Computed values

1. Al4Mg2N8SiZr [#6]: r2SCAN density 3.57 g/cm³, cohesive energy 5.62 eV/atom
2. (1 0 -4)-oriented HfLa2O5 surface [#14]: r2SCAN surface energy 1.25 J/m²
3. Ge4Ni [#164]: r2SCAN computed band gap 0.00 eV
4. AgF6Li [#148], no spin: r2SCAN computed band gap 1.78 eV
5. PtTiSF6 [Pmmn]: r²SCAN+U+rVV10 density 4.77 g/cm³, energy above competing phases 319 meV/atom, states at Fermi level 0.15 per eV per atom
6. Zn2TiO4 [P4322]: r2SCAN shear modulus 66 GPa, Young's modulus 175 GPa
7. O1-CoO2 [#164]: r²SCAN+U+rVV10 largest atomic moment 1.04 μB, magnetisation 0.00 T, lead of parallel spins over the best other order -20.1 meV per magnetic atom
8. In4NaO14Ru3 [#5]: r2SCAN largest atomic moment 1.26 μB, magnetisation 0.00 T, lead of parallel spins over the best other order -194 meV per magnetic atom
9. Al2MgTe4 [#82]: r²SCAN+rVV10 energy of formation -0.69 eV per atom
10. Ba2SmMgN3 [C2/m]: r²SCAN+rVV10 energy of formation -1.00 eV per atom
11. CuO4Sc2 [#13]: r2SCAN volume 12.8 Å³ per atom
12. BaO7W2 [#14]: r²SCAN+rVV10 energy of formation -2.68 eV per atom
13. Cu3PdSbSe5 [#19]: HSE06+D3 energy of formation -0.25 eV per atom
14. (20-25)-oriented Al3Ca2Mn surface [#166]: r2SCAN surface energy 1.07 J/m²
15. Ba2Mn2O5 [#5]: r2SCAN largest atomic moment 3.11 μB, magnetisation 0.00 T, lead of parallel spins over the best other order -86 meV per magnetic atom
16. Ge4Sn5 [#166]: r2SCAN energy of formation 0.14 eV per atom
17. Fe2SbTe [#187]: r2SCAN largest atomic moment 2.70 μB, magnetisation 0.00 T, size of the spin polarisation at Fermi level 0.00 %, lead of parallel spins over the best other order -59 meV per magnetic atom
18. SrC2 [Pa-3]: PBEsol density 3.27 g/cm³, energy above competing phases 206 meV/atom [experimental value: SrC2 (I4/mmm): density 3.19 g/cm³ (pycnometry)]
19. IrO5Ru [#2]: r²SCAN+rVV10 volume 10.4 Å³ per atom
20. AlO3SSb [#14]: r²SCAN+rVV10 net moment 0.00 μB per atom
21. CeCoC [P21/c]: r2SCAN (remark: not an altermagnet) spin polarisation of a current along its best direction 0.00 %, largest altermagnetic splitting 0.00 eV, mean altermagnetic splitting 0.000 eV
22. AgCrCuFeO4 [#26]: r²SCAN+U energy of formation -1.46 eV per atom
23. Mg5VO6 [P-3m1]: r2SCAN bulk modulus 170 GPa
24. GeMgO3 ilmenite: DD-RSH-CAM with spin-orbit coupling computed excess of the least direct gap over the band gap by DD-RSH-CAM 0.11 eV
25. AgCoGe2Sn [#113]: r2SCAN energy of formation 0.16 eV per atom
26. hexagonal FeInO3: r²SCAN+U+rVV10 magnetisation with spins free to turn 0.00 T, net moment per magnetic atom with spins free to turn 0.00 μB
27. AsFeMn [#189]: r2SCAN volume 14.2 Å³ per atom [experimental value: volume 13.38 Å³/atom (diffraction)]
28. F8MgMo [#13]: r²SCAN+rVV10 volume 12.8 Å³ per atom
29. Co5Ni [P-3m1]: r2SCAN shear modulus 74 GPa, Young's modulus 199 GPa
30. InO3Sb [#5]: r²SCAN+rVV10 net moment 0.00 μB per atom
31. Pd5Hg8Te2 [P-4m2]: r²SCAN+rVV10 net moment 0.00 μB per atom
32. Be32Co4Fe11Hf [#216]: r2SCAN density 5.12 g/cm³, energy above competing phases 22 meV/atom, cohesive energy 4.35 eV/atom, states at Fermi level 0.29 per eV per atom